DFT results

1. Zn2As2O7 [#12]: DFT-r2SCAN density 4.99 g cm⁻³, energy relative to competing phases 10 meV/atom, E_coh 4.07 eV atom⁻¹
2. Sr2Mg(BO3)2 [#12]: an estimate of Ce³⁺'s light (r²SCAN+U ΔSCF and a learned potential's force constants) estimated Stokes shift of the Ce³⁺ emission 0.69 eV, predicted full width at half maximum of each of the two Ce³⁺ emission sub-bands at 300 K 333 meV
3. Zr4O [#148]: DFT-r2SCAN mean atomic volume 19.1 Å³ per atom
4. ScAl7N8 [#8]: DFT-HSE06 computed bandgap energy 5.38 eV
5. LiAlTiO4(001) [#95]: DFT-r2SCAN (remark: may be polar) surface energy γ 1.47 J m-2
6. AgCdGaTe3 [C2221]: r²SCAN+rVV10 density 5.90 g cm⁻³, energy relative to competing phases 8 meV/atom, E_coh 2.87 eV atom⁻¹
7. Ag16MgBe7Ge8S32 [#82]: r²SCANh density 4.43 g cm⁻³, energy relative to competing phases 4 meV/atom
8. Sc3FeSi3 [#12]: DFT-r2SCAN magnetization M 0.00 μ_B/atom
9. NaGdSe2(0001) [#166]: DFT-r2SCAN surface energy γ 0.47 J m-2
10. CaRh3B2(21-31) [#191]: DFT-r2SCAN work function 3.72 eV
11. Ba2LaPd9 [#166]: DFT-r2SCAN heat of formation -0.60 eV atom⁻¹
12. BaMg4Pd2 [P42/mnm]: DFT-r2SCAN mean atomic volume 22.8 Å³ per atom